* half-Heusler PtSnTi [F-43m]: revPBE+D3 unit cell dimension a 6.132 Å [observed: a = 6.16 Å (diffraction)]